Simulation summary

We ran LDA on RuCrV₂N₄ [P3m1] (-3.6% uniaxial strain along [1-100], other dimensions held) and found that its calculated band-gap energy is 0.00 eV.
We ran HSE on CdAu₂SiSe₄ [I-42m] and found that its calculated band-gap energy is 0.40 eV.
We ran HSEsol on ZnGeF₆ [P-31c] and found that its calculated band-gap energy is 6.91 eV.
When chloranil (C₆Cl₄O₂) (-1.5% biaxial strain in the (001) plane) is calculated with HSE06+D3, the calculated band-gap energy is 2.54 eV.
We ran DD-RSH-CAM on wolframite InTaO4 [P2/c] (+2% biaxial strain in the (010) plane) and found that its calculated band-gap energy is 6.07 eV.
We ran MS1 on YCr2Ga2 [I4/mmm] and found that its calculated band-gap energy is 0.00 eV.
In the lab, unstrained SnPbS2 (Pnma) shows an optical gap of 1.05 eV. When SnPbS₂ [Amm2] (+1% biaxial strain in the (001) plane, other dimensions held) is calculated with HSE, the calculated band-gap energy is 1.23 eV.
In the lab, Mn2Ga2S5 (P-3m1) shows a band gap of 1.58 eV (powder, diffuse reflectance). When Mn2Ga2S5 [P63/mmc] is calculated with rev-vdW-DF2 (remark: not the ground state), the calculated band-gap energy is 0.00 eV.
We ran HSE on Sc₄As₃S [Cmmm] and found that its calculated band-gap energy is 0.00 eV.
When CuGe2P3 (phase not stated) is measured, the band gap is 0.9 eV (298 K). We ran optB88-vdW on CuGe₂P₃ [Cc] (remark: doubtful: the gap is so narrow that the bands may be crossed or inverted) and found that its calculated band-gap energy is 0.03 eV.
When Ni₃Pd₂Fe₂ [C2/m] (+1.6% biaxial strain in the (001) plane, other dimensions held) is calculated with r²SCAN, the calculated band-gap energy is 0.00 eV.
In the lab, unstrained TiRh (phase not stated) shows a band gap of 0 eV (a metal, no gap). We ran LDA on TiRh [P4/mmm] (-3% uniaxial strain along [001]) and found that its calculated band-gap energy is 0.00 eV.
When TiHfS₂Se₂ [P2/m] is calculated with r2SCAN+rVV10, the calculated band-gap energy is 0.25 eV.
We ran PBEsol+D3(BJ) on Bi₅Ga [C2/c] (at 6 GPa) and found that its calculated band-gap energy is 0.00 eV.
When Al₅CoRu₅Nb [I-4m2] (at 12 GPa) is calculated with HSE, the calculated band-gap energy is 0.00 eV.
When AlIn₂AgLa [I-4m2] is calculated with BEEF-vdW, the calculated band-gap energy is 0.00 eV.
When Ni₅Co₇ [Pmm2] (+3% uniaxial strain along [001], other dimensions held) is calculated with HSE (remark: doubtful: the cell isn't fully relaxed), the calculated band-gap energy is 0.00 eV.
When Sn₄AlLi₃La₂ [P-4m2] (on the lattice of La2Ag3AlSn4) is calculated with HSE, the calculated band-gap energy is 0.00 eV.
When IrNi5 [P-62m] (at 16 GPa) is calculated with vdW-DF-cx, the calculated band-gap energy is 0.00 eV.
When Cu₉Mn₂Sb [P4/mmm] (at 3 GPa) is calculated with LDA, the calculated band-gap energy is 0.00 eV.
When CuMn₄Hf₅ [P4/mmm] (+1.2% uniaxial strain along [110]) is calculated with r²SCAN, the calculated band-gap energy is 0.00 eV.
When GaSF [P3m1] (at 0.5 GPa) is calculated with r2SCAN+D3(BJ), the calculated band-gap energy is 3.85 eV.
When Zn2HfGeO6 [R3] is calculated with LDA, the calculated band-gap energy is 2.62 eV.
We ran GGA-PBEsol on Mn5FeC2 [Pmn21] (at 4 GPa) and found that its calculated band-gap energy is 0.00 eV.